rock-salt SnAs (space group Fm-3m)
functional: AM05
mean atomic volume: 23 Å³/atom

SrPbW2O8 (space group I-4)
functional: PET-OMAD-S (machine-learned potential)
mean atomic volume: 15 Å³/atom

fcc K
functional: PET-OMAD-S (machine-learned potential)
mean atomic volume: 71 Å³/atom
expt.: K (Im-3m): volume 75.62 Å³/atom (diffraction)

A15 Nb3Ga
functional: rSCAN
mean atomic volume: 17 Å³/atom
expt.: volume 17.21 Å³/atom (diffraction)

AlBNAs (space group R3m, No. 160)
functional: DFT-PBEsol
mean atomic volume: 12 Å³/atom

TiMoN2 (space group P-6m2, No. 187)
functional: DFT (r2SCAN)
mean atomic volume: 10 Å³/atom

CsBr2F (space group P4/mmm, No. 123)
functional: PET-OMAD-S (machine-learned potential)
mean atomic volume: 32 Å³/atom

ordered Na0.5Li0.5Cl (space group P4/mmm, No. 123)
functional: DFT-PBE
mean atomic volume: 20 Å³/atom

cubic GeS (space group Fm-3m, No. 225)
functional: rSCAN
mean atomic volume: 19 Å³/atom
expt.: GeS (Pnma): volume 20.54 Å³/atom (diffraction)

cubic BAs (space group F-43m), +2.25% biaxial strain in the (001) plane
functional: GFN1-xTB (tight binding)
mean atomic volume: 13 Å³/atom
expt.: unstrained BAs (F-43m): volume 13.63 Å³/atom (diffraction)

brucite MgH2O2, -1% [11-20] uniaxial strain
functional: PBE+D3(BJ)
mean atomic volume: 8 Å³/atom
expt.: unstrained MgH2O2 (P-3m1): volume 8.20 Å³/atom (diffraction)

LaPb3 (space group Pm-3m, No. 221), pressurized to 4 GPa
functional: r2SCAN+D3(BJ)
mean atomic volume: 28 Å³/atom
expt.: LaPb3 (Pm-3m) at ambient pressure: volume 30.16 Å³/atom (diffraction)

NiAs-type NiS
functional: DFT-PBEsol
mean atomic volume: 13 Å³/atom
expt.: volume 13.60 Å³/atom (diffraction)

NbRuAl2 (space group I-4m2, No. 119)
functional: SevenNet-0 (machine-learned potential)
mean atomic volume: 16 Å³/atom

TaHfC2 (space group P4/mmm, No. 123)
functional: PET-OMAD-S (machine-learned potential)
mean atomic volume: 11 Å³/atom

Cs2SnBr5Cl (space group I4mm, No. 107)
functional: optB88-vdW
mean atomic volume: 35 Å³/atom